{"formula": "O5 Sn1 W1", "sg": "Pmn2₁, No. 31", "case": "under 9 GPa", "xc": "PBE", "mean atomic volume [Å^3/atom]": 13.9}
{"formula": "H4 Na2 Pt1", "sg": "I4/mmm, No. 139", "xc": "PBEsol", "mean atomic volume [Å^3/atom]": 12.7, "experimental value": "volume = 13.49 Å³/atom (diffraction)"}